PBEsol gives MgCeLuGe2 in Cmmm a density of states within about 0.2 eV of the Fermi level of 1.329 states/eV per atom, a spin polarisation near the Fermi level of 61.80 % and a largest spin moment on one atom of 0.459 μB.

PBE gives ErMn4C4 in P42/nmc a formation energy of 0.1 eV per atom.

PBE gives Li3Ti2SbO6 in C2/m a mean distance from the Ti site to its 6 nearest neighbours of 2.104 Å.

PBEsol predicts that Gd2O3 in P-4m2 has an elastic constant C44 of 28.14 GPa, a largest spin moment on one atom of 6.754 μB, a Poisson's ratio (Hill average) of 0.320, a longitudinal speed of sound in a polycrystal of 4.782 km/s, a transverse speed of sound in a polycrystal of 2.462 km/s and an elastic Debye temperature of 326.4 K. As measured, Gd2O3 (C2/m) has a Debye temperature of 362 K (polycrystal, from elastic constants, sonic resonance). As measured, Gd2O3 (cubic, Ia-3) has a Poisson's ratio of 0.276 (293 K).

rigid-ion Morse (force field) predicts that Ba3ZrTi2O9 in Pmm2 (uniaxial strain ∥ [010]: -2.4%) (remark: doubtful) has a volume of 13 Å³ per atom.

LDA predicts that Sc2InAlN4 in Cmmm has a formation energy of -1.5 eV per atom.

PBEsol gives calcite-type GaBO3 (ε_biax = +3% in the (0001) plane) a lattice constant a of 4.728 Å, a lattice constant c of 13.86 Å, a density of 4.774 g/cm³, a mean distance to the nearest neighbour of 1.523 Å, a shortest distance from O to its first shell of neighbours of 1.396 Å and a longest distance from O to its first shell of neighbours of 1.396 Å. When unstrained GaBO3 (R-3c) is measured, a = 4.566, c = 14.176 Å (100 K, diffraction).

LDA gives a sheet of Sn4S5Te2Se (+0.5% in-plane biaxial strain) a density of states within about 0.2 eV of the Fermi level of 0.171 states/eV per atom, an energy relative to the unstrained cell of 0.485 meV/atom and a mean in-plane stress, positive in tension of 0.413 N/m.

rSCAN predicts that In3GaP3Sb in Pm has a volume of 26 Å³ per atom.

HSE06@PBE gives LiNbO3-type ZnGeO3 (ε_biax = +1% in the (10-10) plane) a calculated band gap of 2.9 eV.

PBEsol predicts that ordered Si0.5Sn0.5 in P-3m1 has a formation energy of 0.2 eV per atom.

PBEsol gives ordered Hf0.5Zr0.5 in Pm-3m a formation energy of 0.1 eV per atom.

r2SCAN gives zincblende ZnTe a volume of 29 Å³ per atom. When it is measured, the volume is 28.22 Å³/atom (diffraction).

PET-OMat-S (machine-learned potential) predicts that Fe6PtPd in P4/mmm has a shear modulus (Hill average) of 35.37 GPa, a Young's modulus (Hill average) of 96.94 GPa, an elastic constant C11 of 144.5 GPa, an elastic constant C12 of 113.5 GPa, an elastic constant C13 of 117.2 GPa and an elastic constant C33 of 137.2 GPa.

PBE gives 10H-ZnS in P63mc (uniaxial strain ∥ [0001]: -1.2%) a mean transverse strain of 0.282 %.

r2SCAN+D4 predicts that ordered Ga0.5Al0.5P in Pmn21 has a shear modulus (Hill average) of 54.74 GPa, a Young's modulus (Hill average) of 136.9 GPa, a Poisson's ratio (Hill average) of 0.250, a Vickers hardness (empirical estimate) of 8.266 GPa and a longitudinal speed of sound in a polycrystal of 7.101 km/s.